Ag3ZnIn (space group P-1) was studied in r2SCAN meta-GGA, where its calculated band-gap energy equals 0.00 eV.
Within AMSET (on r2SCAN's bands), Ba3Al2P4 (space group Pnma) is found to have a photodiode electron mobility μn of 11.2 cm² V⁻¹ s⁻¹ and a mobility μp of holes in the photodiode material of 6.9 cm² V⁻¹ s⁻¹.
Within r2SCAN meta-GGA, ScTi2N3 (space group Immm) is found to have a lowest principal value of ρe-ph at 300 K from the r2SCAN functional of 17.10 uOhm cm.
Within HSE06 hybrid DFT, Sr2Zn3O5 (space group Amm2) is found to have a volume of 14.6 Å^3/atom.
The (21-30) surface of Zr5Sn3N (space group P63/mcm) was studied in r2SCAN meta-GGA, where its vacuum work function equals 4.37 eV.
Within r2SCAN+rVV10, a CaSc2S4(101) slab (space group Pnma) is found to have a surface energy γ of 0.94 J m-2.
MgBe2Te3 (space group Cc) was studied in r2SCAN meta-GGA, where its a-axis lattice thermal conductivity at 300 K (r2SCAN, phonon BTE) equals 15.81 W m-1 K-1, its κL along b at 300 K (r2SCAN, phonon BTE) equals 14.65 W m-1 K-1, its phonon thermal conductivity along the c axis at 300 K from r2SCAN Boltzmann transport calculations equals 15.47 W m-1 K-1, its phonon mean free path at 50% cumulative lattice thermal conductivity at 300 K (BTE, r2SCAN) equals 132.4 nm, its directionally averaged lattice thermal conductivity κl at 300 K for a monoisotopic composition (Peierls–Boltzmann equation, r2SCAN) equals 17.28 W m-1 K-1 and its four-phonon scattering rate of heat-carrying phonons normalized to their total rate at 300 K (Boltzmann equation, r2SCAN functional) equals 9.0 %.
Within r2SCAN meta-GGA, MgTi3Co4 (space group R-3m) is found to have a volume of 13.2 Å^3/atom.
Within phonons at Γ and the response to a field (r2SCAN+rVV10), BaSr3Bi2O (space group I4mm) (temperature: 600, bands: hse06, carriers: electrons, doping: 19) is found to have a static relative permittivity supplied to AMSET of 17.7 and a polar phonon effective energy ħω_eff of 21 meV.
SrWN3 (space group P2_1/c) was studied in r2SCAN+rVV10, where its ΔHf equals -0.84 eV/atom.
Within r2SCAN+rVV10, a Zr2Ga3(331) slab (space group Fdd2) is found to have a surface energy γ of 1.95 J m-2.
Within r2SCAN meta-GGA, Sc2Zr (space group C2/m) (remark: the magnetic order is undecided) is found to have a magnetization M of 0.20 μB/atom.
The (110) surface of CdBeO2 (space group I-42d) was studied in r2SCAN meta-GGA, where its surface energy γ equals 1.08 J m-2.
La2SiP (space group Cmcm) was studied in r2SCAN meta-GGA, where its magnetization M equals 0.00 μB/atom.
strontium tetrafluoroberyllate (SrBeF4) (space group P2_1/c) was studied in r2SCAN+rVV10, where its shear modulus equals 26 GPa and its modulus of elasticity in tension equals 69 GPa.
Within Boltzmann equation in r2SCAN, Ti5Al2CN2 (space group R-3m) (remark: without scattering by electrons; metallic, and in good metals electrons carry most of the heat; the lattice part leaves out scattering by electrons, so may be too high) is found to have a ratio of maximum to minimum directional lattice thermal conductivity at 300 K from the Boltzmann transport equation with the r2SCAN functional of 2.49, a worst-direction phonon thermal conductivity kph at 300 K (Boltzmann transport, r2SCAN) of 13.56 W m-1 K-1 and a r2SCAN direction-averaged lattice thermal conductivity κL at 300 K of 27.02 W m-1 K-1.
Within r2SCAN meta-GGA, ZrNi6Si6 (space group P6/mmm) is found to have a ΔHf of -0.55 eV/atom.
Cu7Ge (space group Fm-3m) was studied in r2SCAN meta-GGA, where its density equals 9.05 g cm⁻³, its energy above the lowest-energy combination of other phases equals 11 meV atom⁻¹, its cohesive energy (E_coh) equals 3.88 eV/atom and its Fermi-level density of states equals 0.23 per eV per atom.
Within r2SCAN meta-GGA, RhPdB (space group Fdd2) is found to have a ΔHf of -0.35 eV/atom.
an Ag2HgGeSe4(102) slab (space group I-42m) was studied in r2SCAN meta-GGA, where its surface energy γ equals 0.29 J m-2.
Fe15GaGe4 (space group P4/mmm) was studied in r2SCAN meta-GGA, where its bulk modulus B0 equals 164 GPa.
Within strained cells' levels (r2SCAN, without spin-orbit coupling), alpha-scandium oxide hydroxide (space group Pnma) is found to have a deformation potential constant E1 for electrons of 1.4 eV.
Within HSE06 hybrid DFT, SrGeTeO6 (space group P312) is found to have a calculated smallest direct band-gap energy Eg,dir of 5.36 eV and a calculated band gap including spin-orbit coupling of 5.18 eV.
Within DD-r2SCANH with spin-orbit coupling, CuGaSeS (space group Pmm2) is found to have a calculated band-gap energy of 1.26 eV. As measured, CuGaSeS (I-42d) has a band gap of 2.08 eV (experimental value quoted from Samanta).